Simulation summary

As2Ga3Sb (P3m1)
functional: MACE-MPA-0 (machine-learned potential)
Voigt–Reuss–Hill shear modulus: 26.38 GPa
Young's modulus E in the Hill approximation: 67.64 GPa
c11: 92.79 GPa
c12: 32.82 GPa
c13: 26.81 GPa
c33: 106.9 GPa

CHfSiW (R3m), -0.8% (0001) biaxial strain
functional: WC
DOS within ~0.2 eV of EF: 0.365 states/eV per atom
Fermi velocity averaged over the Fermi surface: 3.661 10⁵ m/s

CuPt-ordered Ga2PAs (R3m)
functional: GFN1-xTB (tight binding)
remark: without LO-TO splitting
top zone-centre optical mode: 303 cm^-1

AgIn (P-6m2), +2.25% strain applied along the [11-20] axis
functional: PET-MAD-S 1.6 (machine-learned potential)
remark: without LO-TO splitting
top zone-centre optical mode: 144 cm^-1

ordered W0.5Mo0.5SSe (P-3m1), +1% strain applied along the [1-100] axis
functional: PBE+D3(BJ)
volume: 19 A^3/atom

monoclinic gallium(III) sulfide
functional: GGA-PBEsol
unit cell dimension a: 11.10 angstrom
lattice constant b: 6.380 angstrom
cell parameter along the c axis: 6.997 angstrom
theoretical density: 3.686 g/cm³
⟨dNN⟩: 2.246 angstrom
cell angle beta (conventional cell): 121.0 deg
lab value: a = 11.117, b = 6.404, c = 7.03 Å (powder, X-ray diffraction, on the paper's own axes), density = 3.65 g/cm³ (298 K)

AsB3P2 (P3m1)
functional: GGA-PBEsol
volume: 12 A^3/atom

Ga6N5P (Cm), +3% (001) biaxial strain
functional: MACE-MPA-0 (machine-learned potential)
volume: 14 A^3/atom

1T-rhodium ditelluride, +2.4% (0001) biaxial strain
functional: GGA-PBE
remark: without LO-TO splitting
top zone-centre optical mode: 177 cm^-1

hafnium oxide (P42/nmc)
functional: PET-OMAD-S (machine-learned potential)
softest optical mode frequency at q = 0 (negative if unstable): 90.25 cm^-1

HfMo2N4W (P2/m)
functional: GGA-PBE
DOS within ~0.2 eV of EF: 0.452 states/eV per atom
Voigt–Reuss–Hill shear modulus: 198.8 GPa
Young's modulus E in the Hill approximation: 495.7 GPa
Poisson's ratio (Hill): 0.247
polycrystalline longitudinal elastic wave velocity vl: 7.016 km s⁻¹
transverse elastic wave velocity in the polycrystal: 4.069 km s⁻¹

GeSi2O6 (C222), -1% biaxial strain in the (001) plane
functional: GGA-PBEsol
ΔE vs. the undeformed cell: 1.200 meV per atom
average in-plane stress (σxx + σyy)/2 (tensile > 0): -1.147 GPa

Al2As3Ga (P3m1), +1.6% strain applied along the [1-100] axis
functional: GGA-PBEsol
theoretical min. direct gap: 0.927 eV

Ti2Zr (P6/mmm), +1.5% (0001) biaxial strain
functional: r²SCAN
volume: 20 A^3/atom

Cr3InN (Pm-3m)
functional: LDA
Poisson's ratio (Hill): 0.285
polycrystalline longitudinal elastic wave velocity vl: 7.269 km s⁻¹
transverse elastic wave velocity in the polycrystal: 3.985 km s⁻¹
ΘD (elastic): 588.8 K

MoS4Ti (P-6m2), -0.75% strain applied along the [1-100] axis
functional: LDA
ΔE vs. the undeformed cell: 0.511 meV per atom
uniaxial stress (+ tensile, − compressive): -1.383 GPa

Pt2S8SnW (Cm)
functional: rVV10
theoretical density: 6.288 g/cm³
⟨dNN⟩: 2.449 angstrom
unit cell dimension a: 23.06 angstrom
lattice constant b: 3.581 angstrom
cell parameter along the c axis: 6.311 angstrom
cell angle beta (conventional cell): 105.9 deg

Cs2S5Si3Sr8 (Fmm2)
functional: r²SCAN
ΔEf: -1.1 eV per atom

stishovite (silica), under +2.25% shear between [110] and [001]
functional: HSE06@PBE
theoretical band-gap energy: 7.5 eV
lab value: unstrained SiO2 (P42/mnm): optical gap = 8.75 eV (single crystal, 290 K, optical absorption threshold)

CNZr2 (Pmmn)
functional: GGA-PBEsol
energy relative to the Fmmm phase: 1.17 meV per atom

ordered Ge0.5Sn0.5Si2N4 (P1), +2.4% strain applied along the [100] axis
functional: GFN1-xTB (tight binding)
remark: doubtful
hole eff. mass (directional harmonic avg.): 2.964 m_0

CsCuI3 (P63/mmc)
functional: GGA-PBE
theoretical density: 4.922 g/cm³
⟨dNN⟩: 3.072 angstrom
unit cell dimension a: 8.015 angstrom
cell parameter along the c axis: 7.001 angstrom
average distance from the I site to its 2 nearest neighbors: 2.838 angstrom

elpasolite BiBr6Cs2Na
functional: GGA-PBEsol
softest optical mode frequency at q = 0 (negative if unstable): -25.71 cm^-1
ε∞ (isotropic average): 3.581
long-wavelength refractive index n∞ averaged over polarisation directions: 1.892
refractive index difference ne − no: 0.000

La3TaO7 (C2221)
functional: GGA-PBEsol
volume: 15 A^3/atom

Zn5STe4 (R3m), +2.4% biaxial strain in the (0001) plane, other dimensions held
functional: Stillinger-Weber (force field)
ΔE vs. the undeformed cell: 14.06 meV per atom
average in-plane stress (σxx + σyy)/2 (tensile > 0): 3.228 GPa

Mo5NbW (Fmm2), +0.8% strain applied along the [001] axis
functional: GGA-PBEsol
longest center-to-vertex distance in the W coordination polyhedron: 2.727 angstrom
mean lateral strain ε_lat: -0.252 %

Ni2In-type Mn2Sn (P63/mmc)
functional: RPBE
remark: doubtful
DOS within ~0.2 eV of EF: 0.555 states/eV per atom

Ca3H2I4 (I4/mmm), 3 GPa
functional: GGA-PBEsol
volume: 32 A^3/atom

ordered Ta0.5Nb1.5CN (I4/mmm), -1.5% (001) biaxial strain
functional: r²SCAN
DOS within ~0.2 eV of EF: 0.381 states/eV per atom
average in-plane stress (σxx + σyy)/2 (tensile > 0): -12.93 GPa

epsilon-titanium hydride (I4/mmm)
functional: rev-vdW-DF2
DOS within ~0.2 eV of EF: 0.397 states/eV per atom

S4SnV (P2/m), +0.8% strain applied along the [001] axis
functional: PBE+D3(BJ)
unit cell dimension a: 5.401 angstrom
lattice constant b: 3.435 angstrom
cell parameter along the c axis: 6.318 angstrom
theoretical density: 4.220 g/cm³
⟨dNN⟩: 2.409 angstrom
minimum distance from V to its nearest neighbors: 2.370 angstrom

ordered Sn0.125Si0.375Ge0.5 (P-4m2)
functional: GGA-PBE
remark: doubtful: the gap is so narrow that the bands may be inverted
hole eff. mass (directional harmonic avg.): 0.072 m_0